PET-OMAD-S (machine-learned potential) gives orthorhombic Zr2AlIn (space group Pmmm, no. 47) a volume per atom of 20 Å^3/atom. GGA-PBEsol predicts that trigonal Ti3TaZn2 (space group P-3m1, no. 164) has a volume per atom of 16 Å^3/atom. GGA-PBEsol predicts that hexagonal PdAgO2 (space group P63/mmc, no. 194) has a volume per atom of 13 Å^3/atom. GGA-PBEsol gives La3Au3Bi2SbH3 (space group R3) a volume per atom of 21 Å^3/atom. PET-OMAD-S (machine-learned potential) gives trigonal TiNbNi2Zn2 (space group P-3m1, no. 164) (pressurized to 10 GPa) a volume per atom of 12 Å^3/atom. PBE0-1/3 gives orthorhombic Cs2InAs (space group Amm2, no. 38) a volume per atom of 44 Å^3/atom. PET-OMAD-S (machine-learned potential) predicts that orthorhombic tantalum pentoxide (space group Cmmm, no. 65) (+2% biaxial strain parallel to (001)) has a volume per atom of 14 Å^3/atom. Measurements on unstrained Ta2O5 (Pmmm) find a volume of 12.73 Å³/atom (diffraction). HSE06 hybrid DFT gives trigonal V2Fe (space group P-3m1, no. 164) (pressurized to 2.5 GPa) a volume per atom of 12 Å^3/atom. PET-OMAD-S (machine-learned potential) gives rhombohedral Si2GeSn (space group R3m, no. 160) (pressurized to 2 GPa) a volume per atom of 23 Å^3/atom. r²SCAN+rVV10 predicts that monoclinic hafnium triselenide (space group P21/m, no. 11) has a volume per atom of 24 Å^3/atom. GGA-PBEsol gives TiNbSi2As2 (space group P4mm) a volume per atom of 16 Å^3/atom. DFT-LDA gives triclinic BiSe2S3F (space group P1, no. 1) a volume per atom of 22 Å^3/atom. PBEsol+D3(BJ) predicts that tetragonal Rb2HgGeSe4 (space group I-42m, no. 121) has a volume per atom of 27 Å^3/atom. r²SCAN+D3(BJ) predicts that CaMg7O8 (space group P3m1) has a volume per atom of 12 Å^3/atom. r2SCAN meta-GGA gives orthorhombic Ni2PdSe4 (space group Cmmm, no. 65) a volume per atom of 18 Å^3/atom. HSE06 hybrid DFT predicts that orthorhombic Hf2TiV3In2C2 (space group Fmmm, no. 69) has a volume per atom of 15 Å^3/atom. r2SCAN meta-GGA predicts that YPtInAl4 (space group P4/mmm) has a volume per atom of 19 Å^3/atom. GGA-PBEsol predicts that Mg3Cd2HgS6 (space group P3m1) has a volume per atom of 24 Å^3/atom. SevenNet-0 (machine-learned potential) gives rhombohedral Ca2AuO2Br (space group R-3m, no. 166) (-3% biaxial strain parallel to (0001)) a volume per atom of 20 Å^3/atom. r²SCAN+SOC predicts that tetragonal Ta2NbPd (space group P4/mmm, no. 123) has a volume per atom of 17 Å^3/atom. PET-OMat-S (machine-learned potential) gives tetragonal CaAgZnSi2 (space group I-4m2, no. 119) (-1.5% biaxial strain parallel to (001)) a volume per atom of 18 Å^3/atom. r2SCAN meta-GGA gives hexagonal NiGaO3 (space group P63/mmc, no. 194) (+0.5% biaxial strain parallel to (11-20)) a volume per atom of 10 Å^3/atom. PET-OMAD-S (machine-learned potential) predicts that hexagonal TiRu6P4 (space group P-6m2, no. 187) has a volume per atom of 13 Å^3/atom. r2SCAN meta-GGA predicts that tetragonal InGaN2 (space group I-42d, no. 122) (-0.5% biaxial strain parallel to (001)) has a volume per atom of 13 Å^3/atom. rVV10 predicts that SnGeSe4 (space group C2/m) (+0.75% biaxial strain in the (100) plane) has a volume per atom of 25 Å^3/atom. r2SCAN meta-GGA predicts that trigonal ScGaAlN3 (space group P3m1, no. 156) has a volume per atom of 10 Å^3/atom. GGA-PBEsol gives monoclinic Lu2BiAsO8 (space group C2, no. 5) (-2.4% biaxial strain parallel to (001)) a volume per atom of 12 Å^3/atom. r²SCAN+SOC predicts that Y2HfTi3Ir4 (space group C222) (+0.8% uniaxial strain along [100]) has a volume per atom of 20 Å^3/atom. HSE06 hybrid DFT predicts that hexagonal ditungsten nitride (space group P63/mmc, no. 194) has a volume per atom of 12 Å^3/atom. BLYP gives monoclinic MgAg2SnSSe3 (space group Cm, no. 8) a volume per atom of 29 Å^3/atom. GGA-PBEsol gives tetragonal Ga2CO (space group P-4m2, no. 115) a volume per atom of 12 Å^3/atom. DFT-LDA predicts that hexagonal lead telluride (space group P63/mmc, no. 194) has a volume per atom of 33 Å^3/atom. In the lab, PbTe (Fm-3m) shows a volume of 33.90 Å³/atom (diffraction).